Rb3Ag3Bi2 (space group No. 166) | r2SCAN+rVV10 | enthalpy of formation: -0.3 eV per atom
Li2BaBeAs2 (space group I4/mmm), no spin | r²SCAN | enthalpy of formation: -0.8 eV per atom
NaFe4S4 (space group No. 1) | r2SCAN+rVV10 | net spin moment: 0.0 Bohr magnetons per atom
Ca3PtI4 (space group No. 164) | HSE06 | calculated minimum vertical gap between the valence and conduction bands: 2.32 eV
KNa2GdBr6 (space group No. 4) | r2SCAN+rVV10 (remark: the magnetic order is undecided) | maximum atomic magnetic moment μ_max: 6.97 μB | μ_0M_s: 0.27 T | FM stabilisation energy against the most favourable competing order: 0.0 meV per magnetic atom
BaAl2S4 (space group P4/nbm) | r²SCAN | enthalpy of formation: -1.7 eV per atom
barium arsenide (space group No. 164) | PBE | enthalpy of formation: -1.1 eV per atom
orthorhombic Ni3Sb, compare: mixture | RPBE | V_RPBE: 13.33 Å³/atom | E_form (GGA-RPBE): -0.117 eV per atom [experiment: volume = 13.02 Å³/atom (diffraction), formation enthalpy = -75.3 kJ/mol (δ)]
UVF6 (space group No. 225) | r2SCAN+U | calculated energy band gap: 0.7 eV
MnNbO3 (space group No. 2), start: r²SCAN | spin-polarised G0W0@r2SCAN | r²SCAN-based G₀W₀ offset of the lowest unoccupied d level above the conduction band edge: 0.00 eV
hexagonal dysprosium hydroxide | HSE06 (remark: 4f levels left out) | calculated energy band gap: 5.6 eV
rhodium vanadate (space group No. 35) | r²SCAN | atomic volume: 10 Å³/atom
Fr3NiCl5 (space group No. 63) | r2SCAN+U | calculated density: 4.64 g/cm^3 | energy above the convex hull of competing phases: 24 meV/atom
holmium scandate (space group No. 8) | HSE06 (remark: 4f levels left out) | calculated minimum vertical gap between the valence and conduction bands: 5.49 eV [experiment: HoScO3 (Pnma): optical gap = 5.95 eV (extrapolated as a direct gap, at an unstated temperature, by spectroscopic ellipsometry, on a film)]
niobium disulfide (space group No. 194), non-spin-polarized | PBE | calculated density: 3.96 g/cm^3 | energy of cohesion: 5.43 eV per atom | density of states at the Fermi level: 0.94 per eV per atom [experiment: NbS2 (hexagonal, P63/mmc): density = 4.41 g/cm³; NbS2 (phase not stated): cohesive energy = 5.68 eV per atom]
PbTiBr6 (space group No. 148) | r2SCAN+rVV10 | net spin moment: 0.0 Bohr magnetons per atom
Y3Ni2Zn2Si4 (space group No. 12) | r²SCAN | calculated density: 5.63 g/cm^3 | energy above the convex hull of competing phases: 39 meV/atom | energy of cohesion: 4.69 eV per atom | density of states at the Fermi level: 0.26 per eV per atom
PaNiOs (1 1 0) (space group No. 74), alternative slab cut, spin polarization off | r²SCAN | surface formation energy: 2.4 J m⁻²
B2 cesium bromide | DD-r2SCANH with spin-orbit coupling | calculated energy band gap: 7.3 eV [experiment: band gap = 7.3 eV]
Na2PdS2 (space group No. 36) | optB86b-vdW | calculated density: 3.62 g/cm^3 | energy above the convex hull of competing phases: -27 meV/atom
cuprous chromite (space group No. 166) | PBE | calculated density: 5.55 g/cm^3 | energy above the convex hull of competing phases: 3 meV/atom | energy of cohesion: 4.90 eV per atom
AgSn2As2 (space group R-3m) | r²SCAN | atomic volume: 25 Å³/atom
K2CuO2 (space group Cmmm) | r2SCAN+rVV10 | net spin moment: 0.0 Bohr magnetons per atom
MgFe3Ge2 (space group No. 191) | PBE | atomic volume: 15 Å³/atom